Simulation summary

With PET-OMAD-S+D3(BJ) (machine-learned potential), we obtain for rhombohedral SnBiSe3 (space group R-3) (remark: without LO-TO splitting) a highest phonon wavenumber at q = 0 (without LO–TO splitting) of 227 cm-1.

Calculations on cubic WAg (space group Pm-3m) (under 12 GPa) with EAM (force field) (remark: without LO-TO splitting) yield a highest phonon wavenumber at q = 0 (without LO–TO splitting) of 208 cm-1.

Calculations on trigonal LaDyCu2Si2 (space group P-3m1) with SevenNet-0 (machine-learned potential) (remark: without LO-TO splitting) yield a highest phonon wavenumber at q = 0 (without LO–TO splitting) of 273 cm-1.

With Stillinger-Weber (force field), we obtain for HgZn7S6Se2 (space group P3m1) (remark: without LO-TO splitting) a highest phonon wavenumber at q = 0 (without LO–TO splitting) of 462 cm-1.

Calculations on triclinic W3RuS4 (space group P-1) with PBEsol (remark: without LO-TO splitting) yield a highest phonon wavenumber at q = 0 (without LO–TO splitting) of 478 cm-1.

Calculations on tetragonal Ag2CuRu2 (space group I4/mmm) with SevenNet-0 (machine-learned potential) (remark: without LO-TO splitting) yield a highest phonon wavenumber at q = 0 (without LO–TO splitting) of 273 cm-1.

Calculations on tetragonal Zr2FeGaC (space group P4/mmm) with HSE06 (remark: not the ground state; without LO-TO splitting) yield a highest phonon wavenumber at q = 0 (without LO–TO splitting) of 726 cm-1.

With PET-MAD-S 1.6 (machine-learned potential), we obtain for monoclinic CdHg4Se2Te3 (space group C2/m) (remark: without LO-TO splitting) a highest phonon wavenumber at q = 0 (without LO–TO splitting) of 131 cm-1.

Calculations on Sb2Te3 (space group I41md) with PBEsol (remark: without LO-TO splitting) yield a highest phonon wavenumber at q = 0 (without LO–TO splitting) of 167 cm-1. Experiment gives Sb2Te3 (R-3m) a highest zone-centre phonon of 166.4 cm⁻¹ (Raman).

Calculations on Hf2Co3Si4 (space group P-3m1) with PET-OMat-S (machine-learned potential) (remark: without LO-TO splitting) yield a highest phonon wavenumber at q = 0 (without LO–TO splitting) of 332 cm-1.

Calculations on Ti2Ag2CoCuAl2 (space group P-4m2) with r²SCAN (remark: doubtful; without LO-TO splitting) yield a highest phonon wavenumber at q = 0 (without LO–TO splitting) of 297 cm-1.

With HSE06+D3(BJ), we obtain for hexagonal OsO2F4 (space group P6_1) ((0001) plane strained biaxially by +1%) (remark: without LO-TO splitting) a highest phonon wavenumber at q = 0 (without LO–TO splitting) of 1072 cm-1.

With HSE06+D3(BJ), we obtain for C2H3N (space group P21/c) (at 6 GPa) (remark: without LO-TO splitting) a highest phonon wavenumber at q = 0 (without LO–TO splitting) of 3206 cm-1. As measured, C2H3N (P21/c) at ambient pressure has a highest zone-centre phonon of 3000 cm⁻¹ (81 K, infrared transmission).

Calculations on monoclinic K2PuCl6 (space group C2/m) with r²SCAN (remark: without LO-TO splitting) yield a highest phonon wavenumber at q = 0 (without LO–TO splitting) of 298 cm-1.

With SOGGA, we obtain for a 2D sheet of GeSeTe (-1% in-plane biaxial strain) (remark: without LO-TO splitting) a highest phonon wavenumber at q = 0 (without LO–TO splitting) of 260 cm-1.

Calculations on orthorhombic AuIF6 (space group Immm) with PBEsol (remark: without LO-TO splitting) yield a highest phonon wavenumber at q = 0 (without LO–TO splitting) of 441 cm-1.